{"compound": "Ti4AuSiC2", "space_group": "P-6m2", "method": "DFT (r2SCAN)", "formation energy from the elements [eV per atom]": -0.84}
{"compound": "YBi3O4Se2", "space_group": "Amm2", "method": "revTPSS", "remark": "doubtful: it includes the strain energy of another functional's geometry", "formation energy from the elements [eV per atom]": -1.61}
{"compound": "BaNiZnH6", "space_group": "P-6m2", "method": "DFT (PBEsol)", "formation energy from the elements [eV per atom]": -0.28}
{"compound": "barium hexafluorostannate", "space_group": "R-3m", "method": "DFT (r2SCAN)", "formation energy from the elements [eV per atom]": -3.37}
{"compound": "Au2MgSiO4", "space_group": "C2/m", "method": "TM", "formation energy from the elements [eV per atom]": -1.71}
{"compound": "stannite copper cadmium germanium sulfide", "method": "rSCAN", "remark": "doubtful: it includes the strain energy of another functional's geometry", "formation energy from the elements [eV per atom]": -0.54}
{"compound": "Ba2Sr2Ti2Se7S", "space_group": "P1", "method": "MACE-MPA-0 (machine-learned potential)", "formation energy from the elements [eV per atom]": -1.68}
{"compound": "ZrTiTa4Mo6", "space_group": "C2/m", "method": "optPBE-vdW", "formation energy from the elements [eV per atom]": -0.11}
{"compound": "NbPt2S3Se3", "space_group": "Cm", "method": "optB88-vdW", "remark": "doubtful: it includes the strain energy of another functional's geometry", "formation energy from the elements [eV per atom]": -0.56}
{"compound": "Ge3Sn2S5Se5", "space_group": "P3m1", "method": "SOGGA", "remark": "doubtful: it includes the strain energy of another functional's geometry", "formation energy from the elements [eV per atom]": -0.26}
{"compound": "Ag2Cu2TiS4", "space_group": "I-42m", "method": "hybrid DFT (HSE06)", "formation energy from the elements [eV per atom]": -0.71}
{"compound": "barium metavanadate", "space_group": "C222", "method": "WC", "remark": "doubtful: it includes the strain energy of another functional's geometry", "formation energy from the elements [eV per atom]": -2.60, "experimental value": "formation enthalpy = -2280 kJ/mol (298 K, thermochemical tables)"}
{"compound": "Zn2SnSe2S2", "space_group": "C2", "method": "hybrid DFT (HSE06)", "formation energy from the elements [eV per atom]": -0.68}
{"compound": "grumiplucite (HgBi2S4)", "space_group": "C2/m", "method": "DFT (r2SCAN)", "formation energy from the elements [eV per atom]": -0.41}
{"compound": "ordered PtSi0.25Ge0.75", "space_group": "Pm", "method": "r2SCAN+SOC", "formation energy from the elements [eV per atom]": -0.49}
{"compound": "Cu3BiSe4", "space_group": "P-43m", "method": "PET-OMat-S (machine-learned potential)", "formation energy from the elements [eV per atom]": -0.19}
{"compound": "ZrVW", "space_group": "Imma", "method": "DFT (r2SCAN)", "formation energy from the elements [eV per atom]": -0.07}
{"compound": "ScInS3", "space_group": "P21/m", "method": "r2SCAN+D3(BJ)", "formation energy from the elements [eV per atom]": -1.50}
{"compound": "CuAu-ordered Ga0.5Al0.5N", "space_group": "P-4m2", "method": "BLYP", "remark": "doubtful: it includes the strain energy of another functional's geometry", "formation energy from the elements [eV per atom]": -0.93}
{"compound": "magnesium orthostannate", "space_group": "Imma", "method": "DFT (PBEsol)", "formation energy from the elements [eV per atom]": -2.26}
{"compound": "Cd5Mn3Se4Te4", "space_group": "R3m", "method": "MACE-MPA-0 (machine-learned potential)", "remark": "not the ground state", "formation energy from the elements [eV per atom]": -0.44}
{"compound": "ZrSnSe3Te", "space_group": "P3m1", "method": "hybrid DFT (HSE06)", "remark": "doubtful: it includes the strain energy of another functional's geometry", "formation energy from the elements [eV per atom]": -0.87}
{"compound": "HfAuIn", "space_group": "Cmcm", "method": "rSCAN", "remark": "doubtful: it includes the strain energy of another functional's geometry", "formation energy from the elements [eV per atom]": -0.38}
{"compound": "HfTaNbAu", "space_group": "I4/mmm", "method": "DFT-LDA", "remark": "doubtful: it includes the strain energy of another functional's geometry", "formation energy from the elements [eV per atom]": -0.19}
{"compound": "K2BaMo2O8", "space_group": "R-3m", "method": "TPSS", "remark": "doubtful: it includes the strain energy of another functional's geometry", "formation energy from the elements [eV per atom]": -2.28}
{"compound": "CaGeF6", "space_group": "R-3", "method": "DFT (r2SCAN)", "formation energy from the elements [eV per atom]": -3.30}
{"compound": "Mg2ZnN2", "space_group": "I4/mmm", "method": "DFT (r2SCAN)", "formation energy from the elements [eV per atom]": -0.61}
{"compound": "CdHg4SeTe4", "space_group": "R3m", "method": "SOGGA11", "formation energy from the elements [eV per atom]": -0.33}
{"compound": "CuAu2NiIn", "space_group": "P3m1", "method": "rev-vdW-DF2", "remark": "doubtful: it includes the strain energy of another functional's geometry", "formation energy from the elements [eV per atom]": 0.15}
{"compound": "Au2MnGeSe4", "space_group": "I-42m", "method": "vdW-DF2", "remark": "doubtful", "formation energy from the elements [eV per atom]": -0.18}
{"compound": "Zr2InMg", "space_group": "P4/mmm", "method": "SG4", "formation energy from the elements [eV per atom]": -0.16}
{"compound": "La2PtNiZn4", "space_group": "Amm2", "method": "DFT (r2SCAN)", "formation energy from the elements [eV per atom]": -0.58}